formula, symmetry, system, experimental value, functional, remark, result
AgAlSb4O12, P2/m, -, -, PBEsol, -, heat of formation -1.5 eV atom⁻¹
bixbyite La₂O₃, -, "Ti_La (site 2 of 2), 1 in 16", -, PBE, -, ΔE_sub 2.8 eV
Hf4AgCu, C2/m, -, -, PET-MAD-S 1.6 (machine-learned potential), -, lowest Γ-point phonon frequency excluding acoustic modes (imaginary reported as negative) 26.10 1/cm
rutile-type ZnF₂ (001), -, 6.3 Å film, -, LDA, -, IP 8.1 eV
rhombohedral PtCoOSe, R3m, -, -, PET-OMAD-S (machine-learned potential), -, bulk modulus K 165 GPa
WTe₂ (tungsten telluride), -, "In_W in a sheet, 1 in 12", -, PBE, -, electron work function 4.5 eV
wurtzite ZnS (101̄0), P6₃mc, 6.7 Å film, "ZnS (zincblende, F-43m): electron affinity 3.9 eV", PBEsol+D3(BJ), -, electron affinity χ 3.8 eV
orthorhombic IrRh₂Al₃ intermetallic, Cmmm, "Cᵢ×, 24-atom cell, from the pure elements", -, r²SCAN, doubtful: it includes the strain energy of another functional's geometry, formation enthalpy 5.2 eV
alpha-Zr (101̄0), -, 13.8 Å film, -, PBE, -, DOS near E_F (about ±0.2 eV) 1.268 states/eV per atom
Ta₂NbGe₆ (tantalum niobium germanide), -, "(001) thin film, about 14 Å thick ({0001} on the underlying hexagonal axes), with Hf for the outermost Ta", -, rev-vdW-DF2, -, electron work function 4.1 eV
TaNb3N4, Pmm2, -, -, PET-OMat-S (machine-learned potential), -, bulk modulus K 324 GPa
orthorhombic ScTaRu₂Si₂ (scandium tantalum ruthenium silicide), Pmn2₁, "Ru_Ta×, 24-atom cell, from the pure elements", -, PBE, -, formation enthalpy 0.7 eV
orthorhombic HfTaNbTiO₈, Cmm2, -, -, SevenNet-l3i5 (machine-learned potential), -, volume per atom 12 Å^3/atom
VCoNiSi3, R3m, "(11-20) surface, 7.6 Å film", -, PBE, -, calculated E_gap 0.0 eV
InAlAs2, R3m, "Zn substituting for Al (site 2 of 2), 1 in 8", -, PBEsol, -, "cell length a 4.144 Å; cell parameter along the c axis 40.94 Å; ⟨d_NN⟩ (dopant site, 4-fold coordination) 2.472 Å; relative change in volume per atom -0.461 %"
rhombohedral MoS₂, -, "2D slab, 1 layer", "MoS2 (2H monolayer, P63/mmc): ionisation energy 6.02 eV (monolayer, UPS)", LDA, -, IP 6.2 eV
trigonal InGaSeTe, P3m1, -, -, optB88-vdW, -, calculated lowest direct bandgap 0.164 eV
trigonal K₂PtC₂ (potassium platinum carbide), P3̄m1, "(112̄0) facet, 5.2 Å film", -, HSE06@PBE, -, electron affinity χ 0.6 eV
InAl4Sb5, Imm2, "(100) surface, 8.9 Å film", -, vdW-DF-cx, -, electron affinity χ 3.9 eV
monoclinic IrCo₂Ni intermetallic, P2₁/m, -, -, PET-OMat-S (machine-learned potential), -, lowest Γ-point phonon frequency excluding acoustic modes (imaginary reported as negative) 93.56 1/cm
tetragonal ordered Hf₀.₅Ti₀.₅N, P4/mmm, "Hf_Ti×, under +2% of biaxial strain in the (001) plane, 32-atom cell", -, PBEsol, -, average nearest-neighbor outward relaxation at the defect site 0.016 Å; largest displacement of a host atom 0.067 Å
rhombohedral ordered InSe₀.₅S₀.₅, R3m, "2D slab, 3 layers", -, PBE+D3(BJ), doubtful, IP 6.0 eV
Na2TaNbO6, R3, -, -, LDA, -, crystal density 5.991 g/cc; cell length a 5.428 Å; cell parameter along the c axis 13.55 Å; average distance d_avg from Nb to the 6 nearest atoms 1.972 Å; average distance d_avg from Ta to the 6 nearest atoms 1.976 Å
CdZnCl4, P2/m, -, -, PBE+D3(BJ), -, volume per atom 23 Å^3/atom
orthorhombic NbW₆ intermetallic, Fmmm, -, -, r²SCAN, -, cell length a 3.182 Å; cell length b 4.504 Å; cell parameter along the c axis 31.66 Å; crystal density 17.51 g/cc; mean nearest-neighbour (NN) spacing 2.741 Å; average distance d_avg from Nb to the 8 nearest atoms 2.790 Å
cubic Ti₄Co₇Ge₆ (titanium cobalt germanide), Im3̄m, -, -, PBEsol, doubtful, DOS near E_F (about ±0.4 eV) 0.590 states/eV per atom
tetragonal TiNbO₄ (titanium niobium oxide), I4̄m2, "(100) facet, 3.9 Å film", -, BLYP, -, electron work function 3.7 eV
trigonal Ga₄Al₂N₅P, P3m1, "Zn_Al (next to 4 N), 1 in 8", -, PBE, doubtful: it includes the strain energy of another functional's geometry, ΔE_sub 1.8 eV
rhombohedral Hg₂AsI (112̄0), R3m, 4.5 Å film, -, PBE, -, calculated E_gap 2.5 eV
Si5C, C2/m, "neutral Si vacancy (site 4 of 5), 24-atom cell, C-rich", -, PBEsol, doubtful: it includes the strain energy of another functional's geometry, formation enthalpy 2.4 eV
cubic Nb₃Au intermetallic, Pm3̄n, -, a = 5.215 Å (diffraction), PBEsol, -, cell length a 5.174 Å; crystal density 11.40 g/cc; mean nearest-neighbour (NN) spacing 2.663 Å; average distance d_avg from Au to the 12 nearest atoms 2.892 Å
NaGaO₂ (sodium gallium oxide), -, 2D slab, -, PBEsol, doubtful, IP 1.8 eV